Calculated properties

Task: estimate the r2SCAN+rVV10 result for Sn3Bi2Te3 (space group Pm-3m).
Answer: shear modulus G 27 GPa and elastic modulus 70 GPa

Task: estimate the r2SCAN meta-GGA result for RuSrO3 (space group P6_3/mmc).
Answer: shear modulus G 52 GPa and elastic modulus 137 GPa
Experiment gives RuSrO3 (Pnma) a shear modulus of 60.1 GPa (sound velocities) and a Young's modulus of 161 GPa (sound velocities).

Q: What does r2SCAN+U give for Na2Cu2F7 (space group Imma)?
A: The shear modulus G is 31 GPa and the elastic modulus is 81 GPa.

Task: estimate the r2SCAN+rVV10 result for Pb2TlSbO4 (space group Pmn2_1).
Answer: shear modulus G 13 GPa and elastic modulus 33 GPa

Q: What does r2SCAN meta-GGA give for PbZr3C2 MAX phase (NM calculation)?
A: The shear modulus G is 95.8 GPa and the elastic modulus is 236 GPa.

Task: estimate the r2SCAN meta-GGA result for LiSiBO4 (space group R3).
Answer: shear modulus G 80 GPa and elastic modulus 200 GPa

Task: estimate the r2SCAN meta-GGA result for Ga2ZnS4 (space group Imma).
Answer: shear modulus G 41 GPa and elastic modulus 106 GPa

Q: What does r2SCAN+U give for NbCoO4 (space group I4_1md)?
A: The shear modulus G is 111 GPa and the elastic modulus is 288 GPa.

Task: estimate the r2SCAN+U result for MoMn2O5 (space group I4_1/amd).
Answer: shear modulus G 33 GPa and elastic modulus 89 GPa

Task: estimate the r2SCAN+U result for WYO4 (space group P2_1/m).
Answer: shear modulus G 46 GPa and elastic modulus 123 GPa

Q: What does r2SCAN+rVV10 give for B-V2O5 (space group C2/c)?
A: The shear modulus G is 71 GPa and the elastic modulus is 182 GPa.

Q: What does r2SCAN meta-GGA give for MnBi2O4 (space group P2_1/c)?
A: The shear modulus G is 18 GPa and the elastic modulus is 47 GPa.

Task: estimate the r2SCAN meta-GGA result for Fe5CaSr4O15 (space group P4/m).
Answer: shear modulus G 104 GPa and elastic modulus 255 GPa

Q: What does r2SCAN meta-GGA give for Fe3Ge (space group Pm-3m)?
A: The shear modulus G is 74 GPa and the elastic modulus is 193 GPa.

Q: What does r2SCAN meta-GGA give for Ti2BaTe4 (space group C2/m)?
A: The shear modulus G is 18 GPa and the elastic modulus is 44 GPa.

Q: What does r2SCAN meta-GGA give for Ca4MgCdNiS7 (space group R3m)?
A: The shear modulus G is 42 GPa and the elastic modulus is 104 GPa.

Q: What does r2SCAN meta-GGA give for RuBiO3F (space group Cc)?
A: The shear modulus G is 55 GPa and the elastic modulus is 137 GPa.

Q: What does r2SCAN+U give for MnNiMgO4 (space group C2/c)?
A: The shear modulus G is 89 GPa and the elastic modulus is 222 GPa.

Q: What does r2SCAN meta-GGA give for BeNa2O2 (space group P2_1/c)?
A: The shear modulus G is 28 GPa and the elastic modulus is 73 GPa.

Q: What does r2SCAN meta-GGA give for SnTi3 (space group Pm-3n)?
A: The shear modulus G is 69 GPa and the elastic modulus is 173 GPa.

Q: What does r2SCAN+U give for Sc4FeSbO10 (space group Pm)?
A: The shear modulus G is 86 GPa and the elastic modulus is 222 GPa.

Q: What does r2SCAN meta-GGA give for Ir6Ta2C (space group Fm-3m)?
A: The shear modulus G is 83 GPa and the elastic modulus is 230 GPa.

Task: estimate the r2SCAN meta-GGA result for Fe3Pt (space group Fm-3m).
Answer: shear modulus G 77.3 GPa and elastic modulus 205 GPa

Q: What does r2SCAN+rVV10 give for Cu4RbCsF12 (space group I-4m2)?
A: The shear modulus G is 25 GPa and the elastic modulus is 68 GPa.

Q: What does r2SCAN+rVV10 give for ZnGeSb2 (space group Pmma)?
A: The shear modulus G is 29 GPa and the elastic modulus is 74 GPa.

Q: What does r2SCAN+U give for FePO4-II?
A: The shear modulus G is 73 GPa and the elastic modulus is 180 GPa.

Q: What does r2SCAN meta-GGA give for MoTaO4 (space group I4_1md)?
A: The shear modulus G is 81 GPa and the elastic modulus is 218 GPa.

Q: What does r2SCAN meta-GGA give for CuLa2O4 (space group Cmce)?
A: The shear modulus G is 65 GPa and the elastic modulus is 168 GPa.
Measurements on it find a shear modulus of 62.92 GPa (ceramic, corrected to zero porosity) and a Young's modulus of 152 GPa (ceramic, corrected to zero porosity).

Q: What does r2SCAN meta-GGA give for TiTaMn6 (space group Pmm2)?
A: The shear modulus G is 68 GPa and the elastic modulus is 164 GPa.

Q: What does r2SCAN meta-GGA give for Cs2SiH6 (space group Fm-3m)?
A: The shear modulus G is 9 GPa and the elastic modulus is 23 GPa.

Q: What does r2SCAN meta-GGA give for Ti4SiN2 (space group Cmcm)?
A: The shear modulus G is 118 GPa and the elastic modulus is 297 GPa.

Q: What does r2SCAN meta-GGA give for MnSrGe (space group P4/nmm)?
A: The shear modulus G is 31 GPa and the elastic modulus is 71 GPa.